Calculated properties

cubic Laves phase LuCo$_2$ (space group Fd$\bar{3}$m, #227) was studied in SevenNet-0 (machine-learned potential), where its atomic volume equals 14.6 Å3/atom. Measurements on it find a volume of 15.06 Å³/atom (diffraction).
boron nitride (space group F$\bar{4}$3m, #216) was studied in PBEsol, where its atomic volume equals 5.9 Å3/atom. Measurements on it find a volume of 5.91 Å³/atom (diffraction).
Within PET-OMat-S (machine-learned potential), Ga1 N6 Sc4 Y1 (space group Cm, #8) (+0.5% biaxial strain parallel to (100)) is found to have an atomic volume of 12.0 Å3/atom.
EuZrF6 (space group Cmme) was studied in PBE+U, where its atomic volume equals 14.4 Å3/atom.